Calculated properties

α-V2O5 (Pmmn) by HSE06 => calculated VBM–CBM gap 3.3 eV [experiment: optical gap 2.47 eV (orthorhombic alpha-V2O5, powder, UV-Vis absorption)]
Sb2O3 (Pccn), start: r²SCAN by GW (G0W0@r2SCAN) => calculated VBM–CBM gap 3.8 eV [experiment: optical gap 3.3 eV (orthorhombic)]
Co2TaGa (Fm-3m, No. 225) by r2SCAN => shear elastic modulus 107 GPa, Young's modulus 276 GPa
GeAs2O7 (P21) by G0W0@r2SCAN => calculated Eg^G₀W₀ 5.94 eV
(100)-oriented SrCoGe3 surface (I4mm, No. 107) by RPBE => RPBE ΔE_ads(*H) -0.19 eV
Lu2NiSb2 (I-42d, No. 122) by r2SCAN+rVV10 => calculated VBM–CBM gap 0.0 eV
PbTiO3 (R-3) by r2SCAN+U+rVV10 => exfoliation energy 17.2 meV/Å²
La2Nb2O7Br2 (P4_2/m, No. 84) by r2SCAN => calculated VBM–CBM gap 2.2 eV
nickel molybdate (NiMoO4) (R-3, No. 148) by r2SCAN+U+rVV10 => magnetic moment 0.0 μB/atom
Rh2FeAl (Fm-3m, No. 225) by r2SCAN => E_f -0.7 eV per atom
(100)-oriented Ca4Ti3O10 surface (P2_1/c, No. 14) by the study of adsorption in HSE06+D4 (starting from r2SCAN's structures) => adsorption energy E_ads of OH calculated using HSE06 with the D4 dispersion correction 1.39 eV
Ta4Mo3PtC2N4 (P-6m2, No. 187) by PBEsol => shear elastic modulus 194 GPa, Young's modulus 489 GPa
Zr5C4N (R-3m), (10-110) surface by r2SCAN => energy of hydrogen adsorption with the regularized-restored SCAN (r²SCAN) functional -0.54 eV, energy of adsorption of OH (r²SCAN meta-GGA) -1.02 eV, ΔE(H*) − ΔE(OH*) computed with r2SCAN 0.48 eV
Sc2RhIn (Fm-3m, No. 225) by HSE06 => calculated VBM–CBM gap 0.0 eV
(001)-oriented K2LiCuTe2 surface (P-4m2, No. 115) by HSE06, as a correction to r2SCAN+rVV10 => HSE06 ionization potential 2.69 eV, EA (HSE06, most stable surface) 0.33 eV
(20-5)-oriented Sc4Zr9S24 surface (Cm, No. 8) by r2SCAN+rVV10 (remark: may be polar) => surface energy σ 0.8 J m⁻²